At the SevenNet-l3i5 (machine-learned potential) level, orthorhombic FeNiB2 [Pmc2_1, no. 26] (under uniaxial strain of -1.5% in the [100] direction) shows a volume of 8 Å³ per atom. According to DFT (LDA), zinc oxide (ZnO) (under uniaxial strain of +1.5% in the [0001] direction) has an energy relative to the unstrained cell of 1.157 meV/atom and a uniaxial stress, positive in tension of 2.266 GPa. At the DFT-PBEsol level, trigonal In2AlAs3 [P3m1, no. 156] shows an energy of formation of -0.3 eV per atom. According to DFT-PBEsol, CsInS2 [I-42d] has a hole mass (harmonic mean over directions) of 0.975 m_e. At the DFT-PBE level, a 2D sheet of Sn4S5Te2Se (biaxial strain ε_∥ = -0.5%) shows a density of states within about 0.2 eV of the Fermi level of 0.169 states/eV per atom, an energy relative to the unstrained cell of 0.673 meV/atom and a mean in-plane stress, positive in tension of -0.363 N/m. In the lab, BN (hexagonal (h-BN), P63/mmc) shows a smallest direct gap of 6.4 eV (film, 300 K, photocurrent spectroscopy). At the r2SCAN+rVV10 level, BN [P-6m2] shows a calculated smallest direct gap of 5.089 eV. At the rev-vdW-DF2 level, trigonal MoReSe3Te [P3m1, no. 156] (external pressure of 6 GPa) shows a density of states within about 0.2 eV of the Fermi level of 0.558 states/eV per atom, a spin polarisation near the Fermi level of 6.96 % and a largest spin moment on one atom of 0.223 μB. According to DFT-PBE, orthorhombic CdCoO2 [Pmmm, no. 47] has a lattice constant a of 3.219 Å, a lattice constant b of 3.266 Å, a lattice constant c of 4.538 Å, a density of 7.079 g/cm³, a mean distance to the nearest neighbour of 2.269 Å and a shortest distance from O to its first shell of neighbours of 2.269 Å. According to DFT-PBE, orthorhombic ZrSi2O6 [C222, no. 21] (external pressure of 12 GPa) (remark: doubtful) has a calculated smallest direct gap of 4.475 eV. According to DFT-PBEsol, MgHgZnO3 [Cm] (at 8 GPa) has a volume of 13 Å³ per atom. According to DFT-PBEsol, Cd5S3Se2 [R3m] (at 2 GPa) has a volume of 25 Å³ per atom. At the DFT (r2SCAN) level, In2PSb [C222] shows a density of states within about 0.2 eV of the Fermi level of 0.402 states/eV per atom and a mean Fermi velocity of 9.187 10⁵ m/s. At the PET-OMat-S (machine-learned potential) level, orthorhombic RuIrCu2Al5 [Pmm2, no. 25] shows an energy of formation of -0.1 eV per atom. At the PET-OMAD-S+D3(BJ) (machine-learned potential) level, hexagonal In2SeS [P-6m2, no. 187] (under uniaxial strain of -1.5% in the [11-20] direction) shows a volume of 26 Å³ per atom. As measured, ZrTiO4 (alloy, Pbcn) at ambient pressure has a band gap of 3.65 eV (diffuse reflectance at room temperature). At the GW (G0W0@PBE) level, tetragonal zirconium titanate (ZrTiO4) [P-4m2, no. 115] (external pressure of 10 GPa) shows a calculated band gap of 3.9 eV. According to r2SCAN+D3(BJ)-ATM, NaCl-type indium monoselenide has a density of states within about 0.2 eV of the Fermi level of 0.472 states/eV per atom, a mean Fermi velocity of 8.678 10⁵ m/s, a shear modulus (Hill average) of 15.47 GPa, a Young's modulus (Hill average) of 42.76 GPa, an energy relative to the R3m structure of 114.3 meV/atom and a Poisson's ratio (Hill average) of 0.382. At the DFT-PBE level, a 2D sheet of nickel(II) bromide (NiBr2) (constrained to the NiCl2 lattice) shows an ionization potential of 5.6 eV. According to DFT (LDA), rhombohedral B4NPAs2 [R3m, no. 160] has a calculated band gap of 0.2 eV. According to LDA (VWN), CuPt-ordered InGaSb2 has a density of states within about 0.2 eV of the Fermi level of 0.033 states/eV per atom. According to DFT (r2SCAN), Ni8GeSi3 [Pm] (-2.4% uniaxial strain along [001]) has a calculated band gap of 0.0 eV. According to SCAN, niobium (Nb) (external pressure of 2 GPa) has a density of states within about 0.2 eV of the Fermi level of 1.453 states/eV per atom and a mean Fermi velocity of 5.844 10⁵ m/s. According to DFT (r2SCAN), orthorhombic SrSc2TiO6 [Pmc2_1, no. 26] has a calculated smallest direct gap of 2.737 eV. Experimentally, unstrained SiO2 (Cc) has a volume of 14.74 Å³/atom (diffraction). According to PET-OMAD-S (machine-learned potential), monoclinic silica (SiO2) [Cc, no. 9] (under uniaxial strain of -4.5% in the [100] direction) has a volume of 15 Å³ per atom. Measurements on SrC2 (I4/mmm) find a highest zone-centre phonon of 1850 cm⁻¹ (powder). At the DFT-PBE level, SrC2-II [C2/c] (remark: without LO-TO splitting) shows a top optical phonon of 1867 cm⁻¹. At the DFT-PBEsol level, monoclinic KLiNb2O6 [C2, no. 5] ((001) biaxial strain, ε_∥ = +2.4%, ε_⊥ = 0) (remark: doubtful) shows a mean electron mass of 2.80 electron masses. Experiment gives SrRuO3 (perovskite) a saturation moment per atom of 0.32 μB (approximate, ground state). At the DFT-PBE level, cubic perovskite SRO shows a net moment of 0.4 μB per atom. At the PET-MAD-S 1.6 (machine-learned potential) level, SnGeO4 [P21/c] (-1.6% biaxial strain in the (001) plane) shows a volume of 10 Å³ per atom. According to DFT-PBE, monoclinic CoNi3GeSi3 [Pm, no. 6] has a mean distance from the Ni site to its 10 nearest neighbours of 2.519 Å. According to DFT-PBEsol, monoclinic Y2GeSiO7 [Cm, no. 8] (under uniaxial strain of +1% in the [001] direction) has a volume of 14 Å³ per atom. According to LAK, ScGa2AlO6 [Cm] (+0.75% biaxial strain in the (100) plane) has a calculated band gap of 3.5 eV. According to GFN1-xTB (tight binding), orthorhombic Ga3PAs2 [Imm2, no. 44] has a volume of 23 Å³ per atom. According to MACE-MPA-0 (machine-learned potential), orthorhombic WIr3O8 [Cmmm, no. 65] has a volume of 11 Å³ per atom.